crystal	space group	system	functional	remark	result	measured
Mg2CaCl6	-	sheet	revTPSS	-	valence band maximum below the vacuum level 8.32 eV	-
Cd<sub>3</sub>SeTe<sub>2</sub>(100) slab	I-4m2, #119	4.5-Å-thick slab	HSE06 hybrid DFT	-	E<sub>vac</sub> − E<sub>CBM</sub> 3.25 eV	-
CdZn<sub>5</sub>S<sub>3</sub>Se<sub>3</sub>	P3m1, #156	neutral Zn-site vacancy (V<sub>Zn</sub>) (site 3 of 5), calculated in a cell of 36 atoms	r2SCAN meta-GGA	-	mean radial displacement of the defect's first coordination shell (positive outward) 0.059 angstrom; largest displacement of a host atom 0.099 angstrom	-
ordered CdS<sub>0.6</sub>Se<sub>0.4</sub>(100) slab	I-4m2, #119	4.2-Å-thick slab	r2SCAN meta-GGA	-	E<sub>vac</sub> − E<sub>CBM</sub> 3.72 eV	-
CoAg	P6<sub>3</sub>/mmc, #194	-	DFT (PBEsol)	-	cell parameter a 2.666 angstrom; c-axis lattice parameter 8.920 angstrom; D<sub>calc</sub> 10.09 g/cm³; mean NN distance 2.666 angstrom; shortest interatomic distance 2.666 angstrom	-
V<sub>2</sub>SiN<sub>2</sub>S<sub>2</sub>	P-6m2, #187	Se substituting for N (Se<sub>N</sub>) (3-fold site), at a (0001) biaxial strain of -2.4% (ordered structure's axes), site fraction 1/8	r2SCAN meta-GGA	doubtful: it includes the strain energy of another functional's geometry	substitution energy E<sub>sub</sub> 8.12 eV	-
HfZrO4	P21	(001) surface, 10.4 Å film	DFT (PBEsol)	-	E<sub>vac</sub> − E<sub>CBM</sub> 1.51 eV	-
y-Y<sub>2</sub>Si<sub>2</sub>O<sub>7</sub>	-	Ba substituting for Y (Ba<sub>Y</sub>), sublattice concentration 1/8	DFT (PBE)	-	net spin magnetic moment per cell 1 μB; highest spin moment of any atom 0.174 μB	-
ordered Ta<sub>0.5</sub>Nb<sub>0.5</sub>N(11-20) slab	P-6m2, #187	7.4-Å-thick slab	DFT (PBEsol)	-	electronic density of states near the Fermi level (within about 0.2 eV) 0.478 states/eV per atom	-
IrPt<sub>3</sub>Ge<sub>2</sub>Si<sub>2</sub>	Pm, #6	-	DFT (PBEsol)	-	electronic density of states near the Fermi level (within about 0.4 eV) 0.265 states/eV per atom	-
CsScBr<sub>3</sub>	Pm-3m, #221	-	WC+SOC	-	calculated energy band gap 0.00 eV	-
Sr<sub>3</sub>GaN<sub>3</sub>(0001) slab	P6<sub>3</sub>/m, #176	13.4-Å-thick slab	DFT (PBEsol)	-	surface energy per unit area 0.57 J/m^2	-
Tl<sub>2</sub>WCl<sub>6</sub>(111) slab	Fm-3m, #225	11.6-Å-thick slab	r²SCAN+SOC	-	vacuum work function 4.65 eV	-
Sn(0001) slab	P6<sub>3</sub>/mmc, #194	15.3 Å thick hydrogen-passivated film	MACE-MPA-0 (machine-learned potential)	-	surface energy γ relative to the bulk crystal and gas-phase H<sub>2</sub> 0.303 J/m^2	-
Al2B3P5	Cm	(010) surface, 5.1 Å film	HSE06@PBE	-	calculated lowest direct bandgap 0.850 eV	-
Nb<sub>2</sub>CN(11-20) slab	R-3m, #166	7.8-Å-thick slab	DFT (PBEsol)	-	vacuum work function 3.82 eV	-
Cs<sub>2</sub>TeI<sub>6</sub>(111) slab	Fm-3m, #225	13.4-Å-thick slab	DFT (PBEsol)	-	calculated energy band gap 1.33 eV	bulk Cs2TeI6 (Fm-3m): optical gap = 1.59 eV (UV-vis reflectance)
InPN<sub>2</sub>	P3m1, #156	2D sheet, 1L nanosheet	PBE+D3(BJ)	-	cleavage energy 0.39 J/m^2	-
LaAu<sub>3</sub>(0001) slab	P6<sub>3</sub>/mmc, #194	7.1-Å-thick slab	vdW-DF-cx	-	vacuum work function 3.47 eV	-
GaAlPAs	Pmm2	neutral As-on-P antisite, 32-atom cell	DFT (PBEsol)	-	calculated largest E<sub>g</sub> near the Fermi energy 1.127 eV; calculated occupied-unoccupied gap 1.127 eV	-
MnS	Fm-3m, #225	neutral Mn-site vacancy (V<sub>Mn</sub>), calculated in a cell of 32 atoms	DFT-LDA	-	mean radial displacement of the defect's first coordination shell (positive outward) 0.056 angstrom; largest displacement of a host atom 0.056 angstrom	-
HfTiN2	P-3m1	(10-10) surface, 5.3 Å film	DFT (PBEsol)	-	mean NN distance 2.078 angstrom; film thickness (nucleus to nucleus) 3.814 angstrom; shortest interatomic distance 2.039 angstrom	-
Cu<sub>2</sub>ReBr<sub>6</sub>	R-3, #148	2D sheet, 1L nanosheet	rev-vdW-DF2	-	valence band maximum below the vacuum level 5.76 eV	-
LaYCo<sub>2</sub>O<sub>6</sub>	R32, #155	-	DFT (PBEsol)	doubtful: it includes the strain energy of another functional's geometry	formation enthalpy -2.30 eV/atom	-